First-principles data

crystal; symmetry; functional; remark; Pugh ratio (K/G); longitudinal acoustic velocity [km s⁻¹]; shear sound velocity [km s⁻¹]; Debye-averaged speed of sound [km s⁻¹]; Debye temperature (ΘD) [K]; κ_min [W/(m K)]; observed
La2Ir4CuGe3; P-4m2; r2SCAN; metallic, and in good metals electrons carry most of the heat; 3.10; 4.39; 2.08; 2.34; 264; 0.68; -
monoclinic BaMo₂(P₂O₇)₂; #15; r2SCAN+U; -; 1.43; 5.44; 3.27; 3.62; 455; 1.2; -
Ni12SiSb3; P4/mmm; r2SCAN; metallic, and in good metals electrons carry most of the heat; 2.62; 5.60; 2.82; 3.16; 411; 1.2; -
MgPt7Sb2; I4/mmm; r2SCAN; metallic, and in good metals electrons carry most of the heat; 2.91; 4.16; 2.02; 2.27; 259; 0.67; -
Rh2O3(II)-type Al₂O₃; -; r2SCAN; -; 1.56; 10.8; 6.35; 7.04; 1035; 3.2; "Al2O3 (R-3c): longitudinal speed of sound = 10.845 km/s (polycrystal, Lucalox), transverse speed of sound = 6.35 km/s (Voigt-Reuss-Hill average of measured elastic constants); Al2O3 (sapphire, R-3c): Debye temperature = 900 K"
tetragonal Sr₂Ir₄Ga₃Ge; #115; r2SCAN; metallic, and in good metals electrons carry most of the heat; 3.20; 4.05; 1.90; 2.14; 239; 0.61; -
Sc4Au3Ga; R-3m; r2SCAN; metallic, and in good metals electrons carry most of the heat; 2.74; 4.21; 2.08; 2.34; 260; 0.65; -
LaCuSe2; P21/c; r2SCAN; -; 1.91; 4.10; 2.27; 2.53; 264; 0.59; -
rhombohedral YMn₄S₈; #166; r2SCAN; metallic, and in good metals electrons carry most of the heat; 1.90; 4.99; 2.77; 3.09; 333; 0.77; -
Sc4RuPt3; I4/mmm; r2SCAN; metallic, and in good metals electrons carry most of the heat; 2.89; 4.62; 2.25; 2.53; 291; 0.76; -
tetragonal MgCrIr₄Ga₂; #123; r2SCAN; metallic, and in good metals electrons carry most of the heat; 1.87; 5.16; 2.89; 3.21; 398; 1.1; -
MgGeIrO6; P-31c; r2SCAN; -; 1.83; 6.04; 3.40; 3.78; 512; 1.5; -
K2Hf2O5; Pnna; r2SCAN; -; 2.02; 5.01; 2.74; 3.05; 368; 0.96; -
triclinic C₅H₆N₁₀O; #2; r2SCAN+rVV10; -; 2.10; 4.35; 2.35; 2.62; 374; 1.2; -
rhombohedral TaNi₄Ga₃; #166; r2SCAN; metallic, and in good metals electrons carry most of the heat; 3.40; 5.01; 2.31; 2.60; 333; 0.99; -
hexagonal TlV₃O₆(SeO₃)₂; #173; r2SCAN+rVV10; -; 1.76; 4.11; 2.33; 2.59; 324; 0.86; -
SnGe4Te5; Immm; r2SCAN+rVV10; -; 1.44; 3.94; 2.37; 2.62; 259; 0.53; -
tetragonal Zr₂Pd₉Zn; #123; r2SCAN; metallic, and in good metals electrons carry most of the heat; 2.56; 5.00; 2.53; 2.84; 339; 0.90; -
tetragonal SrInN; #129; r2SCAN; metallic, and in good metals electrons carry most of the heat; 1.55; 4.57; 2.69; 2.98; 323; 0.73; -
orthorhombic Ba₅SnBi₂; #62; r2SCAN+rVV10; -; 1.62; 2.67; 1.55; 1.72; 145; 0.26; -
monoclinic C₂H₁₂O₄S; #14; r2SCAN+rVV10; -; 2.18; 3.79; 2.02; 2.26; 330; 1.1; -
orthorhombic YMnAlS₄; #74; r2SCAN; -; 2.29; 6.16; 3.24; 3.62; 388; 0.91; -
Zn(NO3)2; R3; r2SCAN+rVV10; -; 1.99; 4.51; 2.48; 2.76; 375; 1.1; -
SrVF5; C2/c; r2SCAN+U; -; 2.82; 5.49; 2.70; 3.03; 357; 0.95; -
triclinic Rb₂NaMn₃F₁₂; #2; r2SCAN+U; -; 1.76; 4.11; 2.34; 2.60; 314; 0.80; -
monoclinic TiGe₂O₆; #15; r2SCAN; -; 1.76; 6.36; 3.62; 4.02; 511; 1.4; -
tetragonal Fe₂GeO₄; #88; r2SCAN+U; -; 2.89; 7.04; 3.43; 3.85; 520; 1.6; Fe2GeO4 (spinel, Fd-3m): longitudinal speed of sound = 7.14 km/s (polycrystal, sample density 5.46 g/cm3), transverse speed of sound = 3.63 km/s (polycrystal, sample density 5.46 g/cm3)
tetragonal CaAl₃Si; #107; r2SCAN; metallic, and in good metals electrons carry most of the heat; 3.26; 6.03; 2.82; 3.17; 348; 0.88; -
Pd4CuAg4; I4/mmm; r2SCAN; metallic, and in good metals electrons carry most of the heat; 3.15; 4.30; 2.03; 2.28; 273; 0.75; -
cubic Sr₂NiTiO₆; #225; r2SCAN+U; -; 1.56; 7.81; 4.59; 5.09; 677; 1.9; -
monoclinic Cu₂HfTe₃; #12; r2SCAN; -; 1.76; 3.26; 1.85; 2.06; 210; 0.45; -
Sr2AuO3; Immm; r2SCAN; metallic, and in good metals electrons carry most of the heat; 2.16; 4.64; 2.49; 2.78; 328; 0.84; -